When the iron cobalt silicide FeCoSi2 (space group P2_1) is calculated with DFT (r2SCAN), the mean atomic volume is 11 Å³ per atom.
We ran r2SCAN+rVV10 on MgZnGaSbN4 (space group Pc) and found that its magnetic moment per atom is 0.0 μB/atom.
When the (113) face of Li-Fe-Ir-Ga compound LiFe2Ir4Ga (space group P4/mmm) is calculated with DFT (r2SCAN), the surface formation energy is 2.4 J/m².
When Ag2CoGeO4 (space group Pc) is calculated with r2SCAN+U, the mean atomic volume is 14 Å³ per atom.
When MgZnSiO4 (space group Pnma) is calculated with hybrid DFT (HSE06), the computed min. direct gap is 5.21 eV, the density is 4.10 g/cc and the ΔE vs. competing phases is 39 meV per atom.
When the lithium iron cobalt nitride Li4FeCoN2 (space group P-3m1) is calculated with DFT (r2SCAN), the mean atomic volume is 11 Å³ per atom.
We ran r2SCAN+rVV10 on Sn5GeO12 (space group Pmmm) and found that its bulk modulus B_0 is 217 GPa.
We ran DFT (r2SCAN) on the calcium tantalum nitride Ca2Ta3N6 (space group P-31m) and found that its magnetic moment per atom is 0.0 μB/atom.
We ran DFT (r2SCAN) on the (110) face of barium strontium oxide BaSr3O4 (space group Pm-3m) and found that its surface formation energy is 0.8 J/m².
When Na8GaAl4HSi6BO26F (space group P1) is calculated with DD-r2SCANH with spin-orbit coupling, the excess of the smallest direct bandgap over the fundamental bandgap at the DD-r2SCANH level is 0.00 eV.
We ran DFT (r2SCAN) on the (130) face of Th-Ni-Pt compound Th3NiPt2 (space group Cmcm) (spin-unpolarized) and found that its surface formation energy is 1.3 J/m².
When the iron manganese germanide Fe2MnGe (space group P2_1/m) is calculated with DFT (r2SCAN), the mean atomic volume is 13 Å³ per atom.
We ran DFT (r2SCAN) on Ba4Sr(O2)5 (space group I4/m) and found that its enthalpy of formation is -2.1 eV per atom.
We ran G0W0 from r2SCAN (with r2SCAN's spin-orbit coupling added) on NaBiSe2 (space group R-3m) and found that its computed direct QP gap (G₀W₀+SOC) is 1.38 eV and its computed difference between the direct and fundamental band gaps (G0W0+SOC) is 0.08 eV.
When Ba3Ca3Au2Si (space group P-62m) is calculated with DFT (r2SCAN), the magnetic moment per atom is 0.0 μB/atom.
When CrIrWO6 (space group P42nm) is calculated with r2SCAN+U, the magnetic moment per atom is 0.0 μB/atom.
We ran DFT (r2SCAN) on the (010) face of SrLaO2(O2) (space group Cm) and found that its surface formation energy is 0.8 J/m².
We ran r2SCAN+rVV10 on La3CSb (space group Pm-3m) and found that its mean atomic volume is 28 Å³ per atom.
When the lanthanum niobium oxide LaNbO4 (space group Pnma) is calculated with r2SCAN+rVV10, the mean atomic volume is 14 Å³ per atom. Experimentally, LaNbO4 (C2/c) has a volume of 13.95 Å³/atom (diffraction).
We ran r2SCAN+rVV10 on Li6PbZnGa4F24 (space group P312) and found that its bulk modulus B_0 is 88 GPa.
We ran G0W0 with spin-orbit coupling on Ca7Mg2Te4Se5 (space group Imm2) and found that its computed bandgap energy is 3.1 eV.
When Ti2Ir3Al (space group C2/m) is calculated with DFT (r2SCAN), the density is 13.35 g/cc, the cohesive energy is 6.74 eV per atom and the density of states at the Fermi level is 0.372 per eV per atom.
We ran DFT (r2SCAN) on the potassium scandium zirconium oxide KSc9Zr4O2 (space group P-6m2) and found that its enthalpy of formation is -0.7 eV per atom.
We ran r2SCAN+rVV10 on Tm2MgCS2 (space group P-3m1) and found that its bulk modulus B_0 is 109 GPa.